Calculated properties

WC-type NbN, single silicon impurity atom | r²SCAN | heat of solution of Si on N's site 3.64 eV | heat of solution of Si on N's site at saturation 4.55 eV | change of volume by one atom of Si on N's site 11.8 Å³
As3 Ge1 Si2 [C2/m] | r²SCAN | net moment 0.00 μB per atom
Ca2CoSi2O7 [P-421m] | HSE | energy of formation -2.85 eV per atom
Fe3Ni [P4/mmm] | r²SCAN | energy of formation -0.04 eV per atom
In1 Pt1 Sc1 [P6̄2m] | r²SCAN | shear modulus 39 GPa | Young's modulus 106 GPa
N3 Na3 W1 [P2₁/c], no spin | r²SCAN | volume 15.6 Å³ per atom [expt.: N3 Na3 W1 (Cc): volume 15.37 Å³/atom (293 K, diffraction)]
In7 S48 Sb1 Sc24 [R3] | r2SCANh | volume 21.5 Å³ per atom
Ba1 O6 Se2 Zn1(001) slab [P2₁/c] | r2SCAN+rVV10 | surface energy 0.53 J/m²
Ba1 Mg1 O8 Si2 Sr2 [P3̄m1] | HSE06 with spin-orbit coupling where it matters, over all directions | mean electron mass 0.42 electron masses
Co10 Ge2 O16 Sn1 [R3̄m] | r2SCAN+U | volume 10.5 Å³ per atom
Bi6 Cr2 O15 [Ccc2] | r2SCAN+rVV10 | volume 15.4 Å³ per atom
O3 Sn1 Zr1 [R3̄] | GLLB-SC | theoretical excess of the least direct gap over the band gap in GLLB-SC 0.83 eV